Calculated properties

[N12] RhSn2 in Fm-3m, No. 225: c44 = 34.92 GPa, Poisson's ratio (Hill) = 0.351, longitudinal sound velocity vl (polycrystalline) = 4.203 km s⁻¹, aggregate shear-wave velocity VS = 2.012 km s⁻¹, Debye temperature (elastic) = 243.9 K
[HSE06+D3(BJ)] 3R-NbS2 (remark: without LO-TO splitting): highest optical phonon frequency at Γ = 411 cm^-1; vs measured: highest zone-centre phonon = 450 cm⁻¹ (3-layer polytype, Raman spectroscopy)